DFT results

* zinc-blende GaP: MACE-MPA-0 (machine-learned potential) G_Hill 41.22 GPa, E_VRH 105.6 GPa, second-order elastic constant C11 120.6 GPa, second-order elastic constant C12 60.00 GPa, second-order elastic constant C44 50.64 GPa, ν_H 0.281; vs measured: shear modulus = 55.3 GPa (isotropic average of measured elastic constants), Young's modulus = 142 GPa, C11 = 141.2 GPa (cubic ZnS structure), C12 = 63 GPa (293 K), C44 = 71.43 GPa, Poisson's ratio = 0.31 (single crystal)